According to r2SCANh, Li2GeO3 (lithium metagermanate) [Cmc21] has a static relative permittivity of 6.3. Experiment gives Li2GeO3 (Cmc21) a static permittivity of 9.5.

At the revPBE+D3 level, wolframite-type magnesium wolframate [P2/c] shows a static relative permittivity of 13.9. As measured, it has a static permittivity of 18 (298 K, component eps11, 5-500 kHz).

At the HSEsol level, Ag2Mo2O7 (disilver dimolybdate) [P-1] shows a static relative permittivity of 16.4. Experimentally, it has a static permittivity of 13.3 (ceramic, microwave, sintered at 460 C).

At the r2SCAN level, Ag6Mo10O33 [P-1] shows a static relative permittivity of 19.1. Experiment gives Ag6Mo10O33 (P-1) a static permittivity of 14 (ceramic, microwave, sintered at 500 C).

According to PBE+D3, BiSbTeSe2 [R3m] has a static relative permittivity of 81.5. Experiment gives BiSbTeSe2 (alloy, R-3m) a static permittivity of 200 (in the basal plane, Drude-Lorentz fit of far-infrared reflectivity).

At the RPBE level, Be3Al2Si6O18 [P6/mcc] shows a static relative permittivity of 5.7. In the lab, it shows a static permittivity of 6.31 (beryl, at about 100 Hz, electrostatic force method).

According to PBE+U, holmium orthoferrite (HoFeO3) has a static relative permittivity of 29.0.

At the B3LYP level, fluorite CdF2 [Fm-3m] shows a static relative permittivity of 9.2. As measured, it has a static permittivity of 8.33 (300 K, 100 kHz to 10 MHz).

According to PBE+D3, rock-salt rubidium chloride [Fm-3m] has a static relative permittivity of 5.1. Experimentally, it has a static permittivity of 4.92 (298 K).

At the PBEsol level, chalcopyrite cadmium germanium diphosphide shows a static relative permittivity of 15.1. In the lab, CdGeP2 (I-42d) shows a static permittivity of 12.02 (chalcopyrite).

According to PBE, aragonite CaCO3 [Pnma] has a static relative permittivity of 12.8. In the lab, it shows a static permittivity of 8.67 (aragonite, at 1 MHz).

At the B3LYP level, Bi2ZnB2O7 [Pba2] shows a static relative permittivity of 21.6. Experiment gives it a static permittivity of 36.8 (orthorhombic, single crystal, 298 K, component eps11, constant stress).

According to HSE06, CdIn2S4 (cadmium thioindate) [Fd-3m] has a static relative permittivity of 12.5. In the lab, it shows a static permittivity of 17.

According to RPBE, YInO3 (yttrium indate) [P63cm] has a static relative permittivity of 15.3. Experiment gives YInO3 (P63cm) a static permittivity of 10 (hexagonal, 298 K, impedance analysis).

At the HSEsol level, rock-salt NaF [Fm-3m] shows a static relative permittivity of 5.0. Measurements on it find a static permittivity of 5.05.

At the HSEsol level, zinc-blende aluminium arsenide [F-43m] shows a static relative permittivity of 10.1. When it is measured, the static permittivity is 10.1 (zincblende, 300 K).

At the PBE+D3 level, CaTe2O5 [P21/c] shows a static relative permittivity of 13.7. As measured, CaTe2O5 (phase not stated) has a static permittivity of 19.3 (ceramic, at 10 GHz).

At the r2SCAN+rVV10 level, InBr (indium monobromide) [Cmcm] shows a static relative permittivity of 46.3. As measured, it has a static permittivity of 34.7.

According to HSE06, BaLa2ZnO5 [I4/mcm] has a static relative permittivity of 33.7. Experimentally, it has a static permittivity of 20.3 (polycrystal, microwave dielectric measurement).

According to r2SCAN+D3, with HSE06's ε∞, inverse spinel cupric ferrite [Imma] (remark: D3 may have made this false) has a static relative permittivity of 17.9. In the lab, CuFe2O4 (phase not stated) shows a static permittivity of 11.1 (298 K, magnitude, at 172.5 MHz).

According to r2SCANh, LiBa4Ta3O12 [P63mc] has a static relative permittivity of 35.2. Experiment gives LiBa4Ta3O12 (8H) a static permittivity of 28 (polycrystal, 298 K).

According to HSEsol, SrGa2O4 (strontium gallate) [P21/c] has a static relative permittivity of 9.8. In experiments on it, the static permittivity is 9.2 (ceramic, microwave frequency, sintered at 1275 C).

According to PBE0, chalcopyrite zinc silicon diphosphide has a static relative permittivity of 10.4. When ZnSiP2 (I-42d) is measured, the static permittivity is 11.52 (average over crystal directions).

At the RPBE level, BaHo2ZnO5 [Pnma] shows a static relative permittivity of 25.9. When BaHo2ZnO5 (Pnma) is measured, the static permittivity is 17.2 (ceramic, at 9.8 GHz).

According to r2SCAN+D4, with HSE06's ε∞, trirutile cobalt(II) tantalate has a static relative permittivity of 30.7. In experiments on it, the static permittivity is 29 (ceramic, at microwave frequency).

According to r2SCAN0, BN [F-43m] has a static relative permittivity of 6.7. Measurements on it find a static permittivity of 6.8.

At the RPBE level, BaGa2Si2O8 [C2/c] shows a static relative permittivity of 9.1. Measurements on BaGa2Si2O8 (phase not stated) find a static permittivity of 7.6 (ceramic, at microwave frequency).

At the PBE+U level, Na2WO4 (sodium wolframate) [Fd-3m] shows a static relative permittivity of 6.5. Experiment gives it a static permittivity of 5.6 (ceramic, microwave frequency).

At the revPBE level, zinc-blende BP [F-43m] shows a static relative permittivity of 9.2. Measurements on BP (F-43m) find a static permittivity of 11 (zincblende, 300 K).

According to B3LYP, Li2SO4·H2O [P21] has a static relative permittivity of 4.9. In experiments on Li2SO4·H2O (P21), the static permittivity is 5.6 (298 K, epsilon11 component).

According to r2SCAN+D3, 1T-zirconium disulphide has a static relative permittivity of 30.0. In experiments on ZrS2 (P-3m1), the static permittivity is 34.5 (CdI2 type, in the basal plane, 298 K, infrared reflectance).

According to LDA, alpha-stannous sulfide has a static relative permittivity of 47.5. When SnS (Pnma) is measured, the static permittivity is 32 (orthorhombic, distorted NaCl).